TaPb2LaO6 (Amm2, No. 38)
functional: DFT-PBE
mean electron mass: 0.56 electron masses

PbGe2SiO8 (P2, No. 3)
functional: DFT (LDA)
remark: doubtful
hole mass (harmonic mean over directions): 2.456 m_e

GeS (R3m)
functional: MACE-MPA-0 (machine-learned potential)
volume: 21.0 Å³ per atom
experiment: GeS (Pnma): volume 20.48 Å³/atom (diffraction)

TiZr2N3 (Immm, No. 71)
functional: DFT-PBEsol
energy of formation: -1.91 eV per atom

Cd4Bi6ICl (C2)
functional: GLLB-SC
mean electron mass: 0.26 electron masses

ordered Hg0.25Mg0.75S0.5Se0.5 (Cmm2, No. 35)
functional: AM05
bulk modulus: 52 GPa

Mo2WTa2C5 (P3m1, No. 156), +1% isotropic strain within the (0001) plane
functional: PET-OMAD-S (machine-learned potential)
energy relative to the unstrained cell: 3.942 meV/atom
mean in-plane stress, positive in tension: 5.859 GPa

Ge2As2Te5 (P3m1), P3m1 order with 14% unlike pairs
functional: vdW-DF
density of states within about 0.4 eV of the Fermi level: 0.280 states/eV per atom

Sb4Ga2Se6Te3, sheet, +1% biaxial strain in its plane
functional: DFT-PBE
remark: doubtful
ionization potential: 4.79 eV

HfZrNbSe6 (P3m1), on the lattice of HfZrNbS6
functional: r²SCAN+rVV10
density of states within about 0.2 eV of the Fermi level: 0.332 states/eV per atom

LiMgN (lithium magnesium nitride) (Pnma, No. 62)
functional: PET-OMAD-S (machine-learned potential)
energy of formation: -0.72 eV per atom

Pt2RbKO3 (R-3m, No. 166)
functional: CHGNet 0.3.0 (machine-learned potential)
elastic constant C11: 80.95 GPa
elastic constant C12: 42.28 GPa
elastic constant C13: -2.61 GPa
elastic constant C33: 22.83 GPa
elastic constant C44: -2.46 GPa